First-principles data

Stillinger-Weber (force field) gives Hg8 S7 Se1 [P3m1, trigonal] (remark: without LO-TO splitting) an ω_max(Γ) of 347 1/cm. DFT-PBEsol predicts that Ag2 B2 S1 Se1 Te2 [C2, monoclinic] (remark: without LO-TO splitting) has an ω_max(Γ) of 631 1/cm. DFT-HSE06 predicts that H2 Hf1 Se1 [R3m, rhombohedral] (under biaxial strain of -2.25% in the (0001) plane) (remark: without LO-TO splitting) has an ω_max(Γ) of 1522 1/cm. DFT-r2SCAN predicts that HgZn4SeTe4 [Cm] (-0.75% biaxial strain in the (001) plane) (remark: without LO-TO splitting) has an ω_max(Γ) of 207 1/cm. DFT-HSE06 predicts that scheelite CaWO4 (uniaxial strain ε = +3% along [001]) (remark: without LO-TO splitting) has an ω_max(Γ) of 947 1/cm. When unstrained CaWO4 (I41/a) is measured, the highest zone-centre phonon is 911 cm⁻¹ (room-temperature Raman scattering). DFT-r2SCAN gives Cu3 Sn1 [Pm-3m, cubic] (remark: without LO-TO splitting) an ω_max(Γ) of 203 1/cm. vdW-DF-cx gives Al1 Co1 Li1 V1 [F-43m, cubic] (remark: without LO-TO splitting) an ω_max(Γ) of 507 1/cm. DFT-PBEsol gives Au1 Pd2 Zr1 [I4/mmm, tetragonal] (under 5 GPa) (remark: without LO-TO splitting) an ω_max(Γ) of 193 1/cm. DFT-r2SCAN gives CuSnBi [F-43m] (remark: without LO-TO splitting) an ω_max(Γ) of 108 1/cm. DFT-PBEsol gives Mg5 O6 Zn1 [P-4m2, tetragonal] (under 6 GPa) (remark: without LO-TO splitting) an ω_max(Γ) of 753 1/cm. DFT-PBEsol gives O2 Sr1 [C2/c, monoclinic] (under 7.5 GPa) (remark: without LO-TO splitting) an ω_max(Γ) of 972 1/cm. In the lab, O2 Sr1 (I4/mmm) at ambient pressure shows a highest zone-centre phonon of 865 cm⁻¹ (powder, Raman). BLYP gives Ge1 Si4 Sn3 [P-43m, cubic] (remark: without LO-TO splitting) an ω_max(Γ) of 329 1/cm. PET-OMat-S (machine-learned potential) gives Ag1 Li2 P1 S4 [I-42m, tetragonal] (+6.75% shear, axes [100] and [001]) (remark: without LO-TO splitting) an ω_max(Γ) of 511 1/cm. rigid-ion Morse (force field) gives Ca1 O3 Zr1 [R-3c, rhombohedral] (remark: without LO-TO splitting) an ω_max(Γ) of 928 1/cm. DFT-PBEsol predicts that Mo1 Pt2 [Immm, orthorhombic] (under biaxial strain of +1.6% in the (100) plane) (remark: without LO-TO splitting) has an ω_max(Γ) of 174 1/cm. DFT-r2SCAN gives GdNi2B2C [I4/mmm] (remark: without LO-TO splitting) an ω_max(Γ) of 1265 1/cm. DFT-r2SCAN predicts that Ge1 Hg2 P4 Pb1 [I-4, tetragonal] (remark: without LO-TO splitting) has an ω_max(Γ) of 348 1/cm. SevenNet-l3i5 (machine-learned potential) gives PtAg2Cu3 [P2/m] (remark: without LO-TO splitting) an ω_max(Γ) of 224 1/cm. DFT-PBEsol predicts that Hg2 Se1 Te1 [Pmn21, orthorhombic] (remark: without LO-TO splitting) has an ω_max(Γ) of 165 1/cm. DFT-PBEsol gives InHBr [C2/m] (remark: without LO-TO splitting) an ω_max(Γ) of 4133 1/cm. DFT-PBEsol gives Co1 La1 Si1 [P4/nmm, tetragonal] (remark: without LO-TO splitting) an ω_max(Γ) of 363 1/cm. DFT-PBEsol gives S12 Te1 Y6 [R-3, rhombohedral] (remark: without LO-TO splitting) an ω_max(Γ) of 329 1/cm. PET-OMat-S (machine-learned potential) gives Ta4CoSi [I422] (+0.8% uniaxial strain along [110]) (remark: without LO-TO splitting) an ω_max(Γ) of 406 1/cm. DFT-PBEsol predicts that TaNi2Si3 [P-4m2] (remark: without LO-TO splitting) has an ω_max(Γ) of 370 1/cm. DFT-PBEsol gives Bi2 Fe1 [Pnnm, orthorhombic] (remark: doubtful: it relaxed to a cell whose proportions differ from the given one's by over 8%; without LO-TO splitting) an ω_max(Γ) of 242 1/cm. DFT-r2SCAN gives Fe3 Mn1 Ta2 [R-3m, rhombohedral] (remark: without LO-TO splitting) an ω_max(Γ) of 413 1/cm. PET-MAD-S 1.6 (machine-learned potential) gives Ge1 Si3 Ta1 W1 [P4mm, tetragonal] (under biaxial strain of -0.8% in the (100) plane) (remark: without LO-TO splitting) an ω_max(Γ) of 370 1/cm. DFT-r2SCAN predicts that Ni8Ga [I4/mmm] (remark: without LO-TO splitting) has an ω_max(Γ) of 273 1/cm. vdW-DF2 gives Cs1 Li2 Rb1 S2 [P4mm, tetragonal] (remark: without LO-TO splitting) an ω_max(Γ) of 368 1/cm. DFT-r2SCAN predicts that Ga1 Hf2 Sb3 [P-4m2, tetragonal] (under 6 GPa) (remark: without LO-TO splitting) has an ω_max(Γ) of 215 1/cm. PET-OMat-S (machine-learned potential) gives Al1 Cu2 In1 S2 Se2 [C2, monoclinic] (remark: without LO-TO splitting) an ω_max(Γ) of 393 1/cm. DFT-PBEsol gives La1 O4 Y1 [Cm, monoclinic] (remark: without LO-TO splitting) an ω_max(Γ) of 840 1/cm.